First-principles data

Task: estimate the HISS+SOC result for a 2D sheet of ordered W$_{0.8}$Mo$_{0.2}$S$_{1.2}$Te$_{0.8}$ (Cm) (1 monolayer).
Answer: calculated E$_{gap}$ 1.57 eV

Q: What does HSE03+SOC give for a slab model of the (110) surface of Mg$_8$La (slab thickness ca. 14 Å, Miller indices {100} referred to the underlying cubic lattice)?
A: The calculated E$_{gap}$ is 0.00 eV.

Q: What does HISS+SOC give for a (100)-oriented surface of Au (gold) (C2/m) (t$_{film}$ = 8.9 Å)?
A: The calculated E$_{gap}$ is 0.00 eV.
In the lab, bulk Au (Fm-3m) shows a band gap of 0 eV (a metal, no gap).

Task: estimate the rVV10 result for Sn4TeS7 (P3m1).
Answer: calculated E$_{gap}$ 0.61 eV

Task: estimate the DFT-HSE06 result for a (110)-oriented surface of HfTa$_3$WC$_5$ (I4mm) (t$_{film}$ = 8.9 Å).
Answer: calculated E$_{gap}$ 0.00 eV

Q: What does HSE12 give for K4NiPdTe4 (C2/m)?
A: The calculated E$_{gap}$ is 1.09 eV.

Q: What does DFT-HSE06 give for the (100) surface of Sr2InSn (P21/m) (18.7 Å film)?
A: The calculated E$_{gap}$ is 0.00 eV.

Task: estimate the TM result for a 2D sheet of TaSn$_3$S$_2$Se$_6$ (P2/m) (2 layers thick).
Answer: calculated E$_{gap}$ 0.00 eV

Q: What does optB88-vdW give for a (001)-oriented surface of Ta$_5$Mo$_2$ (C2/m) (t$_{film}$ = 14.3 Å)?
A: The calculated E$_{gap}$ is 0.00 eV.

Task: estimate the DFT-PBEsol result for a (100)-oriented surface of Au$_3$Ge$_2$ (P$\bar{1}$) (t$_{film}$ = 19.5 Å).
Answer: calculated E$_{gap}$ 0.00 eV

Q: What does DFT-r2SCAN give for a (101)-oriented surface of Mg$_2$Zr$_2$Zn (I4/mmm) (t$_{film}$ = 9.3 Å)?
A: The calculated E$_{gap}$ is 0.00 eV.

Q: What does DFT (LDA) give for a (10$\bar{1}$0)-oriented surface of CoIn$_6$Bi$_2$ (P$\bar{6}$2m) (t$_{film}$ = 6.9 Å)?
A: The calculated E$_{gap}$ is 0.00 eV.

Q: What does DFT-HSE06 give for a (10$\bar{1}$0)-oriented surface of Y$_3$AuAl$_3$Ge$_2$ (P$\bar{6}$2m) (t$_{film}$ = 6.0 Å)?
A: The calculated E$_{gap}$ is 0.00 eV.

Q: What does SCAN+rVV10 give for WPtAg (P4/nmm)?
A: The calculated E$_{gap}$ is 0.00 eV.

Task: estimate the DFT (LDA) result for a 2D sheet of CdCl$_2$ (cadmium(II) chloride) (R$\bar{3}$m) (3 layers thick).
Answer: calculated E$_{gap}$ 3.38 eV
When bulk CdCl2 (R-3m) is measured, the band gap is 6.4 eV (single crystal, near-normal-incidence reflectance).

Task: estimate the DFT-r2SCAN result for the (010) surface of Cu2SiS2Se (Imm2) (5.5 Å film).
Answer: calculated E$_{gap}$ 0.85 eV